DFT results

the beta-YF3-type GdF3 (010) surface (10.4 Å thick film) was studied in N12 (remark: doubtful: it includes the strain energy of another functional's geometry), where its surface energy per unit area equals 0.46 J/m2. Within r²SCAN, the L12 TaIr3 (311) surface [Pm-3m] (4.7 Å thick film) is found to have a DOS near EF (about ±0.2 eV) of 0.808 states/eV per atom. Within PBEsol+D3(BJ), a free-standing 2D crystal of Ga2Se3 [C2/m] (N = 2 layers) is found to have a calculated E_gap of 1.32 eV. Measurements on bulk Ga2Se3 (phase not stated) find a band gap of 2.0 eV. The (11-20) surface of Cu2Al3 [P-3m1] (4.1 Å film) was studied in HSE (remark: doubtful: it includes the strain energy of another functional's geometry), where its surface energy per unit area equals 1.03 J/m2. Within HSE03, Ti3Ir [Immm] is found to have a calculated E_gap of 0.00 eV. In experiments on Ti3Ir (Pm-3n), the band gap is 0 eV (a metal, no gap). Neutral antisite Rh on the Ti sublattice in Ti2Rh9Zn [P4/mmm] (calculated in a cell of 48 atoms) was studied in GGA-PBEsol, where its DOS near EF (about ±0.4 eV) equals 0.947 states/eV per atom. Within GGA-PBEsol, the neutral S vacancy (next to 4 Pb and 2 Sn) in Pb3CdSn2S6 [P-1] (pure-element reservoirs, 36-atom supercell) is found to have a defect formation energy of 1.94 eV. Within LDA, RbSc5Te4Se4 [Cm] is found to have a hole effective mass (harmonic mean over directions) of 0.260 mₑ. Se on the S site (next to 1 Zn) in Zn2In2S5 [R3m] (1 out of 20) was studied in r²SCAN+D3(BJ), where its a-axis length equals 3.871 angstrom, its c equals 45.51 angstrom, its average distance from the dopant site to its nearest neighbor equals 2.332 angstrom and its per-atom volume change ΔV/V0 equals 0.632 %. Within GGA-PBEsol, the Cs3K2AgSb2 (10-10) surface [R-3m] (8.9 Å thick film) is found to have a surface energy per unit area of 0.36 J/m2. the Co3Zn (110) surface [P4/mmm] (7.1 Å thick film) was studied in r²SCAN, where its work function equals 4.43 eV. CoNi3Cu2Al6 [P4mm] was studied in PET-OMat-S (machine-learned potential), where its formation energy from the elements equals -0.49 eV atom⁻¹. the FeCo3Pd2 (11-20) surface [P-3m1] (7.8 Å thick film) was studied in HSE, where its net magnetic moment μ equals 1.67 μB per atom. Pd2AuCu2 [C2/m] was studied in GGA-PBEsol, where its DOS near EF (about ±0.2 eV) equals 0.354 states/eV per atom, its G_VRH equals 46.75 GPa, its Young's modulus (Voigt–Reuss–Hill average) equals 129.2 GPa, its VRH Poisson's ratio equals 0.382, its longitudinal sound speed in the polycrystalline material equals 4.366 km s⁻¹ and its transverse acoustic velocity vT in polycrystalline form equals 1.905 km s⁻¹. Neutral antisite P on the As sublattice (site 1 of 3) in InAl5P3As3 [P3m1] (calculated in a cell of 36 atoms) was studied in SCAN, where its DOS near EF (about ±0.4 eV) equals 0.213 states/eV per atom. Al on the Ge site in Ti4Co7Ge6 [Im-3m] (1 out of 12) was studied in r²SCAN, where its a-axis length equals 7.590 angstrom, its mean distance between the dopant and its 5 nearest neighbours equals 2.410 angstrom and its per-atom volume change ΔV/V0 equals -0.010 %.